When francium manganese arsenide (FrMn$_{2}$As$_{2}$) (I4/mmm) is calculated with DFT (r2SCAN), the highest magnetic moment on any atom is 3.80 μB, the saturation magnetisation μ_0M_s is 0.00 T, the modulus of the electron spin polarization P(E$_{F}$) is 0.0 % and the energy of the lowest non-ferromagnetic order relative to the ferromagnetic state is -169 meV per magnetic atom. When calcium rhodium silicide (CaRhSi) (P4/nmm) (spin polarization neglected) is calculated with DFT (r2SCAN), the ΔE$_{f}$ is -0.89 eV/atom. Experiment gives GeO2 (Pbcn) a bulk modulus of 256 GPa (powder, diamond-anvil X-ray diffraction). When α-PbO2-type germania is calculated with DFT (r2SCAN), the bulk elastic modulus is 263 GPa. When scandium cobalt germanide (ScCo$_{6}$Ge$_{6}$) (P6/mmm) is calculated with DFT (PBE), the density ρ is 8.07 g/cc, the decomposition energy (negative if stable) is -7 meV atom⁻¹, the E$_{coh}$ per atom is 4.70 eV/atom and the density of states at the Fermi level is 0.48 per eV per atom. We ran r²SCAN+U+rVV10 on rubidium manganese oxide (RbMnO$_{2}$) (P2$_{1}$/c) and found that its ΔE$_{f}$ is -1.81 eV/atom. We ran DFT (r2SCAN) on PtAu intermetallic (P4/mmm) and found that its magnetic moment per atom is 0.00 μB per atom. When cesium lanthanum fluoride (Cs$_{3}$LaF$_{6}$) (C2/m) is calculated with DFT (r2SCAN), the density ρ is 4.23 g/cc, the decomposition energy (negative if stable) is 30 meV atom⁻¹ and the E$_{coh}$ per atom is 4.64 eV/atom. When potassium molybdenum chloride (K$_{2}$MoCl$_{4}$) (I4/mmm) is calculated with hybrid DFT (HSE06), the calculated minimum direct band gap is 3.36 eV.